Computed values

Compound, Space group, Case, Method, Remark, Volume [Å³ per atom], measured
Co2GeSi, "P21, no. 4", (001)-plane biaxial strain: +1%, PET-OMAD-S+D3(BJ) (machine-learned potential), -, 11.0, -
LiBO2, P21/c, -, r²SCAN, -, 9.1, volume 9.26 Å³/atom (diffraction)
Cu2InAlO4, C2/m, -1.6% uniaxial strain along [010], LDA, -, 11.4, -
rock-salt indium phosphide, -, -, PBEsol, -, 20.3, InP (F-43m): volume 25.03 Å³/atom (diffraction)
hcp nickel, "P63/mmc, no. 194", -, PW91, -, 10.9, "Ni (Fm-3m): volume 10.94 Å³/atom (293 K, diffraction)"
InGaSe2, "I222, no. 23", -, vdW-DF, -, 29.3, -
barium indium niobate, "P4/mmm, no. 123", -, SevenNet-l3i5 (machine-learned potential), -, 15.0, -
Hg2BiBr, "R-3m, no. 166", -, r²SCAN, -, 30.2, -
Sc2SnSiO7, "Cm, no. 8", -, rigid-ion Morse (force field), doubtful: it relaxed to a cell whose proportions differ from the given one's by over 8%, 13.4, -
SnGe, F-43m, -, LAK, -, 30.6, -
B2NAs, "P3m1, no. 156", -, LDA, -, 11.7, -
W2S3Se, "P-3m1, no. 164", -, MACE-MPA-0+D3(BJ) (machine-learned potential), -, 18.5, -
Ge2N2O, "Cmc21, no. 36", (100)-plane biaxial strain: +2%, PBE, -, 14.7, unstrained Ge2N2O (Cmc21): volume 13.68 Å³/atom (diffraction)
Ti6IrCu, "Pm-3, no. 200", -, MACE-MPA-0 (machine-learned potential), -, 15.4, -
Cd4SeTe3, "P3m1, no. 156", (0001)-plane biaxial strain: +1%, MACE-MPA-0 (machine-learned potential), -, 35.7, -
Al2MnNi, P4/mmm, -4.5% biaxial strain in the (100) plane, MACE-MPA-0 (machine-learned potential), -, 12.2, -
tetragonal rutile tin dioxide, -, under uniaxial strain of +1% in the [100] direction, MACE-MPA-0 (machine-learned potential), -, 12.6, unstrained SnO2 (P42/mnm): volume 11.92 Å³/atom (diffraction)
Y2Sc5N7, "R-3m, no. 166", -, PET-MAD-S 1.6 (machine-learned potential), -, 12.2, -
V2N, R-3m, -, PET-MAD-S 1.6 (machine-learned potential), -, 10.3, -
HgHfNSb, "P3m1, no. 156", -, MACE-MPA-0 (machine-learned potential), doubtful: it relaxed to a cell whose proportions differ from the given one's by over 8%, 28.3, -
FeCoB2, "Pmc21, no. 26", -, SevenNet-0 (machine-learned potential), -, 7.8, -
Ta4OSe7, P3m1, -, LDA, -, 19.5, -
CoNi2RhAl4, "Pmmm, no. 47", -, PET-OMat-S (machine-learned potential), -, 12.4, -
Co3Pd2Ni3, "Pm, no. 6", (001)-plane biaxial strain: +1%, PBE, -, 12.3, -
SnGeN2, "I-42d, no. 122", -, PBEsol, -, 14.2, -
tungsten disulfide, "P63/mmc, no. 194", (0001)-plane biaxial strain: +2.4%, PBE+D3(BJ), -, 18.1, unstrained WS2 (P63/mmc): volume 17.68 Å³/atom (diffraction)
Ti2CN, C2/m, R-3m order, PET-OMat-S (machine-learned potential), -, 9.9, -
ZrRu3C, "Pm-3m, no. 221", pressure: 4 GPa, PET-OMat-S (machine-learned potential), -, 13.5, -
tetragonal TlInTe2, I4/mcm, -, PBEsol, -, 31.2, volume 32.28 Å³/atom (diffraction)
WMo3N2, "Imm2, no. 44", (001)-plane biaxial strain: -1.5%, PBEsol, -, 11.8, -
vacancy-ordered double perovskite Cs2TeCl6, Fm-3m, at 2 GPa, PBEsol, -, 28.0, Cs2TeCl6 (Fm-3m) at ambient pressure: volume 31.65 Å³/atom (diffraction)
HfZr2N3, I4/mmm, +0.8% uniaxial strain along [001], PBEsol, -, 11.7, -